Calculations on the reaction RuCp2 → C10H9Ru* + H* (dissociative adsorption) on bare Pt(111) (1.07 nm² cell) with rev-vdW-DF2//r2SCAN+rVV10 (remark: not checked against measurements; its electronic state is in doubt) yield an E_ads before reaction (negative = bound) of -0.79 eV, an E(product) − E(separated reactants) of -1.05 eV and a reaction energy at the most stable site found, from separated reactants to product of -1.30 eV.
Calculations on the Si adatom on Si/Ti-terminated C54 TiSi2(100) (ideal cut, with a the shortest axis and c the longest) with r2SCAN (remark: this method missed its lab check on pure metals' adatoms; a lower path may exist; this ideal face wouldn't be stable in equilibrium; the path runs obliquely to this direction) yield an E_m (∥ [0-11]) of 1.35 eV and a migration energy E_m for motion across [0-11] of 1.35 eV.
Calculations on thermal ALD of Ni2Si on Ni-terminated δ-Ni2Si(100) (axes b < a < c) from Ni(iPr-dad)2, then SiHCl3, then H2 (doses: 10 Pa for 2 s then 100 Pa for 10 s then 100 Pa for 10 s, with 5 s purges, iPr-dad: 1,4-diisopropyl-1,4-diazabutadiene) with a mean-field microkinetic model on r2SCAN+rVV10//rev-vdW-DF2 (worse than guessing on published processes) (remark: this model missed its lab check; growth from the precursor alone may be false; the model has no sink for the precursor's carbon, so any that stays limits growth; some by-products' volatility is assumed; unlimited, CVD-like growth from an endless supply of gas, off the film's composition, with solid C favoured; the amount may depend on the film's assumed reach; the precursor alone deposits more if its residues can form a compound; may be a numerical spike) yield a net Ni gain per ALD cycle at a substrate temperature of 300 °C of 3.1 atoms/nm² and a net Si gain per ALD cycle at a substrate temperature of 300 °C of 2.6 atoms/nm².
With r2SCAN+rVV10, we obtain for the etch step *AsH + HF(g) → F (on 1 Ga) + *AsH-H (HF splitting its H-F bond) on GaAs(110), with one OH on each top Ga and one H on each top As (surface area of 1.35 nm² per cell) (remark: the surface is metastable, as it has a lower form) a transition-state Bader charge of the reacting Ga atom of 1.29 e, a transition-state Bader charge of the reacting As atom of -0.38 e, a transition-state Bader charge of the reacting F atom of -0.75 e and a transition-state Bader charge of the reacting H atom of 0.64 e.
With RPBE//r2SCAN+rVV10, we obtain for the etch step (*N)3Si(NH2) + HF(g) + NH3(g) → (*N)3SiF + NH3(g) + NH3(g) (HF replacing NH2, with NH3 as the proton's relay) on β-Si3N4(10-10) with 4.5 × 10¹⁴ NH2/cm² and 4.5 × 10¹⁴ NH/cm² (simulation cell of 1.32 nm²) (remark: r2SCAN+rVV10 missed its lab check on barriers) an activation barrier (from an intermediate) of 0.75 eV, a relative TS energy (separated reactants = 0) of 0.09 eV, a reverse activation energy relative to the adsorbed products of 1.19 eV and an overall E_a (max. rise from any state to a later one, incl. desorption) of 0.78 eV.
With r2SCAN+rVV10, we obtain for a rearranged form of α-cristobalite SiO2(101) with NH2, after replacing 3.7 NH2 per nm² by Cl (surface area of 1.63 nm² per cell) (remark: the surface is metastable, as it has a lower form) an E_HOMO of the slab's top half (vs. vacuum level) of -6.92 eV and a conduction band edge of the slab's upper half on the absolute (vacuum) scale of -1.48 eV.
With LAK on r2SCAN geometries, we obtain for a Zn atom (bonded to 5 O at 1.97 to 2.34 Å) in amorphous In-Ga-Zn oxide (In:Ga:Zn = 5:1:6) (defect-free, quenched sample 1) (remark: such values missed their lab check; a learned potential made the glass) a ⁶⁷Zn quadrupolar coupling constant C_Q of 16.6 MHz.
With PBEsol, we obtain for a vacancy on the Ta sublattice at the Si-terminated (211) surface of CuAl2-type Ta2Si (topmost atoms moved to the most favorable positions found, as-cut periodicity retained) (remark: not checked against measurements; a lower form of the defect may exist; this form of the face wouldn't be stable in equilibrium) an E_f^eff at 300 °C (relative to stoichiometric bulk) of 1.51 eV.
With a collision-limit estimate on r2SCAN-D4//PBE0-D3(BJ), we obtain for the gas-phase reaction GaCl2Br → GaClBr + Cl (remark: not checked against measurements) a log10 of an upper bound on the high-pressure rate constant in s⁻¹ at 200 °C of -26.1, a log10 of an upper bound on the high-pressure rate constant in s⁻¹ at 300 °C of -18.6 and a log10 of an upper bound on the high-pressure rate constant in s⁻¹ at 400 °C of -13.3.
Calculations on the conversion of H2O2 and Ge(OH)(GeH3)(SiH3)2 to H2O and Ge(OH)(SiH3)2(OGeH3) in an aqueous medium (in pure water, 1 M undissociated molecules, continuum solvation only) with PBE0-D3(BJ)/SMD//B3LYP-D4 (remark: checked against only a few measurements) yield a Δ_rG(25 °C) of -342.3 kJ mol⁻¹.
With rev-vdW-DF2//r2SCAN+rVV10, we obtain for MoCl5 adsorbed on a full inhibitor layer of benzotriazole (bound by benzotriazole → C6H5N3*; 2.0 per nm²) on bare Mo(110) (1.54 nm² cell) (remark: not checked against measurements; the inhibitors move aside, over an unknown barrier) a non-dissociative adsorption energy (negative if bound) of -3.14 eV.
Calculations on TiIr (space group P4/mmm) with r2SCAN (remark: the lattice has imaginary phonons at 295 K in one or more functionals) yield a lattice parameter a of 2.925 Å and a c lattice constant of 3.475 Å. In the lab, TiIr (P4/mmm) shows a = 2.948, c = 3.499 Å (diffraction).
Calculations on an isolated neutral Br–Xe atom pair (lowest electronic state found, head-on collision, vs. center-of-mass energy) with scalar-relativistic PBE0 (remark: not checked against measurements) yield a closest-approach distance at 1000 eV of 0.689 Å and a closest-approach distance at 3000 eV of 0.4826 Å.
With LDA, we obtain for Pb-doped Sr3Ti2O7 (Ruddlesden-Popper phase, 4 Sr replaced per 2 formula units) (lowest in energy of the arrangements tried, relaxed to σ_ij = 0, P-1 space group) (remark: not checked against measurements; functionals give different space groups) a calculated bandgap of 2.12 eV.
With B2GP-PLYP-D3(BJ)//ωB97X-D3(BJ), we obtain for the gas-phase dissociative ionization e⁻ + SbHF → SbF + H⁺ + 2 e⁻ (remark: not checked against measurements) a 0 K thermochemical limit for the reaction of 16.04 eV.
With transition-state theory on optB88-vdW//r2SCAN+rVV10, we obtain for the reaction [C2H5O]* + Hf(OtBu)4 → OtBu* + [C2H5O]Hf(OtBu)3 (Hf(OtBu)4 = tetrakis(tert-butoxo)hafnium) at a full inhibitor layer of ethanol (bound by EtOH → C2H5O* + ½ H2; 4.7 per nm²), less one molecule per cell, on bare Cu(111) (1.48 nm² cell, gas at 10 Pa) (remark: not checked against measurements; from a constrained structure, not a true saddle; with estimated vibrations) an Arrhenius E_a of the reaction from the adsorbed state at 250 °C of 1.04 eV, a log10(k/s⁻¹) from the adsorbed state at 250 °C of 2.6, a lg(k_rev/s⁻¹), T = 250 °C of 1.4 and a log10 of the reaction probability per surface collision at 250 °C of -7.3.
With r2SCAN+rVV10, we obtain for the reaction GeH4 → GeH3* + H* (opening one of the surface's Si-Si bonds) on Si(100)-(2×1) with two H per dimer, one on each dimer atom (A = 1.18 nm² per cell) a product-state length of the newly formed Ge–Si bond of 2.38 Å and a product-state length of the newly formed H–Si bond of 1.49 Å.
Calculations on one In atom filling a monovacancy 4.6 Å beneath the Nb(110) surface with RPBE on rescaled rev-vdW-DF2 geometries (remark: the same calculation in rev-vdW-DF2 missed its lab check on pure metals) yield a substitution energy of In for Nb (In referenced to gas-phase InH3 minus 3/2 H2, Nb to solid Nb) of -1.77 eV.
With r2SCAN, we obtain for C_i-H_i in diamond (C) (charge +1, Cs symmetry, atom: the defect's C, with 1 H and 3 C as neighbours) a largest eigenvalue of the on-site force-constant matrix (all other atoms held fixed) of 95.9 eV/Å², an on-site force constant along the intermediate principal axis (all other atoms fixed) of 69.5 eV/Å² and an on-site force constant along the softest direction (all other atoms fixed) of 50.3 eV/Å².
Calculations on the reaction O-[C4H12NSi]* + MoO2Cl2 → O-MoOCl2(O[C4H12NSi])* at a full inhibitor layer of bis(dimethylamino)dimethylsilane (bound by SiMe2(NMe2)2 + H* → SiC4H12N* + C2H7N; 3.1 per nm²) on amorphous Ta2O5 surface with an OH density of 4.7 nm⁻² (A = 1.27 nm² per cell) with r2SCAN+rVV10 (remark: one patch of a glass that a learned potential made; the slab has a lower form) yield a transition-state Bader charge of the reacting Si atom of 3.08 e and a transition-state Bader charge of the reacting Mo atom of 2.54 e.
With DD-PBE0 on HSE06 geometries, we obtain for the Si_N defect in α-GaN (charge 0, spin 1/2, about C1 symmetry, nucleus: Ga with 4 N at 1.92 to 1.95 Å, 5.0 Å from the atom with the most spin) (remark: the isotropic part lacks core polarization) an A_iso(⁶⁹Ga) of 18.2 MHz and a ⁶⁹Ga anisotropic hyperfine parameter b (A∥ = a + 2b) of 3.32 MHz.
Calculations on t-phase ZrO2 (P42/nmc) with 6.25% Nd (cation-site basis) and 1.56% compensating O vacancies (O-site basis) (no applied stress, one SQS realization with cell contents Zr30Nd2O63) with r2SCAN+rVV10 yield a volumetric mass density of 6.151 g/cm3.
Calculations on the gas-phase reaction AlCl2(Me-amd) → AlCl(Me-amd) + Cl (Me-amd: N,N'-dimethylacetamidinato) with a collision-limit estimate on CCSD(T)//PBE0-D3(BJ) (remark: not checked against measurements; a structure keeps a stray imaginary mode) yield a log10 of an upper bound on the high-pressure rate constant in s⁻¹ at 200 °C of -39.9, a log10 of an upper bound on the high-pressure rate constant in s⁻¹ at 300 °C of -29.9 and a log10 of an upper bound on the high-pressure rate constant in s⁻¹ at 400 °C of -23.0.
With r2SCAN + T-matrix and Boltzmann transport, we obtain for the P_O defect in rutile SnO2 (space group P4_2/mnm) (1E20 defects/cm3 of charge +5, P shifted off its lattice site (interstitial-like, adjacent vacancy), no phonon scattering by carriers, single-mode RTA, 300 K) (remark: this method missed its lab check on dopants that give free carriers; the defect's scattering is probably a little low; its structure depends on the supercell's size) a frequency below which phonons contribute 50% of κ_L of 2.2 THz and a phonon mean free path at 50% cumulative thermal conductivity of 31 nm.
With LAK on r2SCAN geometries, we obtain for an O atom (bonded to 2 In and 1 Ga; 2.86 Å from the defect) at an O vacancy (charge 0; the missing O was bonded to 2 In and 1 Ga; nearest metals In at 1.7 Å, Ga at 1.7 Å, In at 1.8 Å, Zn at 3.4 Å and In at 3.8 Å) in a-InGaZnO4 (low density, 4.75 g/cc) (remark: such values missed their lab check; a learned potential made the glass) a C_Q (e²qQ/h) of ¹⁷O of 4.87 MHz.
With binary-encounter-Bethe (BEB) theory on Hartree-Fock orbitals with an ωB97M-V threshold, we obtain for gaseous Al(SiH3)Cl2 (name: dichloro(silyl)aluminium) (remark: not checked against measurements) a total electron-impact ionization cross section Q_ion(100 eV) of 12.3 Å², a total electron-impact ionization cross section Q_ion(200 eV) of 9.23 Å², a total electron-impact ionization cross section Q_ion(500 eV) of 5.18 Å² and a total electron-impact ionization cross section Q_ion(1000 eV) of 3.08 Å².
With ωB97M-V/SMD//B3LYP-D4 with 12 explicit outer waters, we obtain for [In(SO4)2(H2O)4]− in water (octahedral, singlet, ligand bound by 2 sulfuryl O; ligand, in any protonation state: sulfate) an intrinsic atomic orbital charge summed over the explicit outer waters of -0.05 e.
Calculations on an O atom (bonded to 1 Ga and 2 Zn; 3.15 Å from the defect) at an O vacancy (charge +2; the missing O was bonded to 2 Ga and 2 Zn; nearest metals Zn at 2.4 Å, Ga at 2.4 Å, Zn at 2.5 Å, Ga at 3.0 Å and Zn at 3.1 Å) in amorphous InGaZnO_x (In/Ga/Zn molar ratio 1/3/6) with r2SCAN (remark: such values missed their lab check; a learned potential made the glass) yield a C_Q (e²qQ/h) of ¹⁷O of 6.02 MHz and an electric field gradient asymmetry parameter of 0.28.
Calculations on bis(ethylcyclopentadienyl)ruthenium adsorbed on a full inhibitor layer of isopropanol (bound by iPrOH → C3H7O* + ½ H2; 5.0 per nm²) on clean TiN(100) surface (A = 1.78 nm² per cell) with rev-vdW-DF2//r2SCAN+rVV10 (remark: not checked against measurements; its electronic state is in doubt) yield a non-dissociative adsorption energy (negative if bound) of -0.51 eV.
With HISS, we obtain for interstitial O in amorphous In-Ga oxide (In:Ga = 2:1) (at a site where it rests at charge 0 as a peroxide ion, with O bonded to In at 2.26 Å, In at 2.35 Å, and O bonded to Ga at 1.93 Å, In at 2.21 Å, In at 2.40 Å) (remark: a learned potential made the glass; not checked against measurements, and a related check on crystals missed; one site in one model; includes a lasting rearrangement of the glass) a (0/2-) thermodynamic transition level below the conduction band edge of 1.79 eV and a (0/2-) thermodynamic transition level above the valence band edge of 1.73 eV.
Calculations on La_Hf–V_O complex at the 180° (100) domain wall in orthorhombic Pca2_1 Hf0.5Zr0.5O2 (cation-ordered with planes alternating along c, tetragonal motif reversed, polar layers in registry, wall area per complex 51 Å², charge state +1, constituents at (0, 0, 0) and (-0.25, -0.25, 0.25) in the nonpolar reference structure, 3-fold site on the O sublattice) with LDA on r2SCAN+rVV10 geometries (remark: not checked against measurements; uncorrected for its images' field, which can attract the wall) yield an abs(ΔE) between the two domains of 0.007 eV.
With r2SCAN with a full core hole, we obtain for an O atom (neighbours In at 2.08 Å (which has 5 O), In at 2.12 Å (6 O), In at 2.14 Å (6 O)) in amorphous In2O3 (pristine structure from quench run 2, 1 eV line broadening, absolute energy scale set by the measured peak of ZnO) (remark: not checked against measurements; a learned potential made the glass) a cross section at the 1st of 2 maxima in the O K-edge NEXAFS spectrum of 0.91 Mb and an oxygen K-edge photoabsorption cross section at peak 2 of 2 of 0.80 Mb.